Calculated properties

SrLi₄CTe (space group R3m), pressurized to 9 GPa | r2SCANh | theoretical band gap: 0.74 eV
HgSiF6 (space group P4/mmm) | DFT-LDA | theoretical band gap: 0.00 eV
Ga₂TeSe (space group P3m1), pressurized to 4 GPa | HSE06@PBE | theoretical band gap: 0.85 eV; vs lab value: GaTe0.5Se0.5 (alloy, monoclinic, C2/m): band gap 1.8 eV (nanostructure, photoluminescence)
HfZrS₄ (space group P2/m) | HSE06@PBE | theoretical band gap: 1.61 eV
InGaAl₂Se₆ (space group Cm), +1.2% (001) biaxial strain | DFT-LDA | theoretical band gap: 1.24 eV
HfTi₃Si₈ (space group Amm2), -3% biaxial strain in (100), no Poisson relaxation | r2SCAN+rVV10 | theoretical band gap: 0.00 eV
HfP₂S₆ (space group Fdd2) | HSE | theoretical band gap: 3.30 eV
HfSSe (space group P3m1), +1% (0001) biaxial strain | GW (G0W0 from LDA) | theoretical band gap: 1.30 eV
gallium nitride (space group P6̄m2) | GW (G0W0 from PBE) | theoretical band gap: 2.25 eV; vs lab value: GaN (P63mc): band gap 3.39 eV (300 K)
sodium bismuth sulfide (space group P4/mmm), pressurized to 3 GPa | PW91 | theoretical band gap: 0.00 eV; vs lab value: NaBiS2 (alloy, Fm-3m): band gap 1.4 eV (nanostructure, optical absorption)
Al₂SeS (space group P6̄m2) | HSE | theoretical band gap: 1.93 eV
GeSiO4 (space group I41md), -0.5% uniaxial strain along [110] | HSE06@PBE | theoretical band gap: 5.01 eV
InGa3Se4 (space group Cm), -0.8% biaxial strain in the (100) plane | HSE06@PBE | theoretical band gap: 1.61 eV
α-silicon nitride, +1% biaxial strain in (0001), no Poisson relaxation | HSE06@PBE | theoretical band gap: 5.98 eV; vs lab value: unstrained Si3N4 (P31c): optical gap 5.6 eV (powder, diffuse reflectance edge)
Mn₂Ir₄HgGe (space group R3̄m), +3% (0001) biaxial strain | GGA-PBEsol | theoretical band gap: 0.00 eV
NbCoTe₂, nanosheet, biaxially strained in plane by +2% | GGA-PBEsol | theoretical band gap: 0.00 eV
Cs₂TaNbS₆ (space group Fm3̄m) | DFT-LDA | theoretical band gap: 0.00 eV
Zr₃Nb₃SnSb (space group R3) | r²SCAN | theoretical band gap: 0.00 eV
titanium monosilicide (space group Cmmm), ε_[001] = +0.8%, uniaxial | DFT-LDA | theoretical band gap: 0.00 eV; vs lab value: unstrained TiSi (Pnma): band gap 0 eV (metallic, no gap)
SrZr₃O₆ (space group P4/mmm) | r2SCAN+rVV10 | theoretical band gap: 0.00 eV
Ba₂InSbSe₅ (space group Cmc2₁), ε_[001] = +2.25%, uniaxial | PBE0@PBE | theoretical band gap: 2.10 eV; vs lab value: unstrained Ba2InSbSe5 (Cmc21): optical gap 1.92 eV (at an unstated temperature)
CuGaW₂O₈ (space group C2/c), +2% (100) biaxial strain | r²SCAN | theoretical band gap: 0.87 eV
Al₄AsSb₃ (space group I4̄2m), +2.4% (001) biaxial strain | PBE0@PBE | theoretical band gap: 1.97 eV
BaCdAsF (space group P4/nmm), in the unit cell of BaCdPF | HSE06@PBE | theoretical band gap: 1.72 eV
SnSSe, nanosheet | GGA-PBE (remark: doubtful: the gap is so narrow that the bands may be crossed or inverted) | theoretical band gap: 0.14 eV
Cd₂TeSe (space group Cm), ε_[010] = -1.5%, uniaxial | HSE06@PBE | theoretical band gap: 1.10 eV
Ag₂CuSn (space group Pmn2₁) | PBE+D3 | theoretical band gap: 0.00 eV
Sn₂Ge₂SeS₂Te (space group Pm), ε_[001] = -0.8%, uniaxial | PBE0@PBE (remark: doubtful: the k-points may have missed a band edge, or a crossing of bands) | theoretical band gap: 1.32 eV
zinc thiogallate, nanosheet | GGA-PBEsol | theoretical band gap: 1.19 eV
ZrSiO4 (space group I41/amd), +1.5% biaxial strain in the (001) plane, other dimensions held | DFT-LDA | theoretical band gap: 4.38 eV; vs lab value: unstrained ZrSiO4 (body-centred tetragonal, I41/amd): band gap 6.5 eV (approximate experimental value)
6H-SiC (space group P63mc), started as P63mc (form 2) | PBE0@PBE | theoretical band gap: 3.61 eV; vs lab value: band gap 3.05 eV (6H, 298 K)
ZrO2 (space group P42/nmc) | GW (G0W0 from PBE) | theoretical band gap: 5.58 eV; vs lab value: band gap 5.8 eV (tetragonal)